Simulation summary

[DFT-PBEsol] Al2FeRh (Fm-3m, cubic), with the lattice vectors of LiRhAl2: Poisson's ratio (Hill average) = 0.231, longitudinal speed of sound in a polycrystal = 6.295 km/s, transverse speed of sound in a polycrystal = 3.725 km/s, elastic Debye temperature = 517.6 K
[WC] WAlN2 (P3m1): density of states within about 0.2 eV of the Fermi level = 0.682 states/eV per atom, mean Fermi velocity = 2.390 10⁵ m/s
[DFT-r2SCAN] Cl4K2Pd (P4/mmm, tetragonal), (001) in-plane biaxial strain of +1.5%: volume = 30 Å³/atom; vs experiment: unstrained Cl4K2Pd (P4/mmm): volume 28.77 Å³/atom (diffraction)
[HSE06@PBE] SnSi5C6 (P3m1), at 5 GPa: calculated band gap = 1.7 eV
[PET-OMat-S (machine-learned potential)] AlLa2O6V (P4/mmm, tetragonal): volume = 12 Å³/atom
[revPBE] CRe2SiY (Cmcm, orthorhombic), +1.5% [100] uniaxial strain: density of states within about 0.2 eV of the Fermi level = 0.429 states/eV per atom
[r2SCAN+rVV10] CdGe2MgO4 (Pm, monoclinic), with the lattice vectors of MgCdSn2O4: calculated band gap = 1.3 eV
[DFT-HSE06] Ca3Se4Zn (Pm-3m, cubic): calculated band gap = 0.0 eV
[DFT-r2SCAN] S3SnZn (R-3, rhombohedral): calculated band gap = 1.6 eV
[HSEsol] Si, ultrathin sheet: work function = 4.7 eV
[DFT-PBE] HfSi4Ti (Amm2, orthorhombic): density of states within about 0.2 eV of the Fermi level = 0.232 states/eV per atom
[optB88-vdW] Mg3O4Zn (Pm-3m, cubic): transverse speed of sound in a polycrystal = 5.059 km/s, elastic Debye temperature = 778.8 K
[DFT-PBE] GeO4Zn3 (R3m, rhombohedral): calculated smallest direct gap = 0.801 eV
[PBE+D3(BJ)] CuPt-ordered AsIn2P (R3m, rhombohedral), +0.5% [0001] uniaxial strain: energy relative to the unstrained cell = 0.198 meV/atom, uniaxial stress, positive in tension = 0.468 GPa
[MACE-MPA-0 (machine-learned potential)] As3BIn2 (P3m1, trigonal), +1% [0001] uniaxial strain: energy relative to the unstrained cell = 0.730 meV/atom, uniaxial stress, positive in tension = 0.942 GPa
[AM05] Ge3Si2Sn (I-4m2, tetragonal) (remark: doubtful: the gap is so narrow that the bands may be inverted): mean electron mass = 0.08 m_e